According to r2SCAN, monoclinic RuFeTe2Se2 (P2/m, No. 10) (ε_biax = +1.5% in the (100) plane) (remark: doubtful; without LO-TO splitting) has a highest optical phonon frequency at Γ of 285 1/cm.
At the r2SCAN level, WMo2 (P-3m1) (+1% biaxial strain in the (0001) plane) (remark: without LO-TO splitting) shows a highest optical phonon frequency at Γ of 234 1/cm.
According to PET-OMAD-S (machine-learned potential), monoclinic YSc2Ga3N6 (C2/m, No. 12) (remark: without LO-TO splitting) has a highest optical phonon frequency at Γ of 629 1/cm.
According to r2SCAN, trigonal niobium subcarbide (Nb2C) (P-3m1, No. 164) (ε_biax = -1% in the (0001) plane) (remark: without LO-TO splitting) has a highest optical phonon frequency at Γ of 628 1/cm.
According to PBEsol, Ca2SnZrO6 (Fm-3m) (remark: without LO-TO splitting) has a highest optical phonon frequency at Γ of 868 1/cm.
According to SevenNet-0 (machine-learned potential), rhombohedral NaIF2 (R-3m, No. 166) (remark: without LO-TO splitting) has a highest optical phonon frequency at Γ of 401 1/cm.
Experiment gives ZrO2 (P42/nmc) a highest zone-centre phonon of 648 cm⁻¹ (tetragonal, powder, Raman spectroscopy). According to PBEsol, tetragonal zirconium oxide (ZrO2) (P4_2/nmc, No. 137) (remark: without LO-TO splitting) has a highest optical phonon frequency at Γ of 641 1/cm.
According to r2SCAN, hexagonal LaHg2 (P6/mmm, No. 191) (remark: without LO-TO splitting) has a highest optical phonon frequency at Γ of 118 1/cm.
According to PBE, cubic MnIn2O4 (Fd-3m, No. 227) (biaxially strained by +1.5% in the (001) plane, cell otherwise fixed) (remark: without LO-TO splitting) has a highest optical phonon frequency at Γ of 505 1/cm.
According to PBE, rhombohedral LiBiO2 (R-3m, No. 166) (remark: without LO-TO splitting) has a highest optical phonon frequency at Γ of 406 1/cm.
According to PBEsol, SiGe7 (P-43m) (-2% biaxial strain in the (110) plane) (remark: without LO-TO splitting) has a highest optical phonon frequency at Γ of 401 1/cm.
According to MACE-MPA-0 (machine-learned potential), cubic K2TaBiO6 (Fm-3m, No. 225) (remark: without LO-TO splitting) has a highest optical phonon frequency at Γ of 753 1/cm.